Simulation summary

crystal	space group	system	theory	remark	ionization potential [eV]	measured
Cd3SSe2(010) slab	Imm2, #44	slab thickness = 12.7 Å	HSE06@PBE	-	6.35	-
rock-salt SnSe(001) slab	-	slab thickness = 17.8 Å	HSE06	-	4.14	SnSe (orthorhombic (GeS-type, Pnma)): ionisation energy 4.92 eV ((100) face, XPS secondary cut-off)
NaCl-type SrSe(110) slab	-	slab thickness = 15.4 Å	HSE06@PBE	-	4.71	-
BiP	R3m	(11-20) surface, 10.2 Å film	SCAN	-	4.67	-
SnO2	I4/m	(100) surface, 16.2 Å film	PBE	-	7.13	SnO2 (P42/mnm): ionisation energy 8.6 eV
ScN	-	(001)-cut slab, ~11 Å thick, outermost Sc replaced by Al	PBE	-	5.35	-
Si3GeSn2(11-20) slab	P3m1, #156	H-terminated 4.1 Å slab	PBE+D3	-	5.03	-
KHS(010) slab	P21/m, #11	slab thickness = 4.9 Å	PBEsol	-	5.02	-
Li2HfO3(010) slab	C2/c, #15	slab thickness = 4.5 Å	PBEsol	-	4.85	-
zinc-blende SiGe(110) slab	F-43m, #216	H-terminated 9.9 Å slab	LAK	-	4.77	-
α-PbO	-	ultrathin sheet, number of layers: 1	rev-vdW-DF2	-	4.83	-
Bi2BrCl5	-	ultrathin sheet	r2SCAN	doubtful	7.96	-
GaAlN2	Pmc21	(010) surface, 10.9 Å film	PBEsol	-	5.89	-
GeTiO3	R-3, #148	ultrathin sheet, 2L	rSCAN	-	5.68	-
SnSi2(100) slab	C2/m, #12	H-terminated 12.3 Å slab	PBE	-	4.45	-
Ga2AlP3(11-20) slab	P3m1, #156	slab thickness = 5.7 Å	PW91	-	5.54	-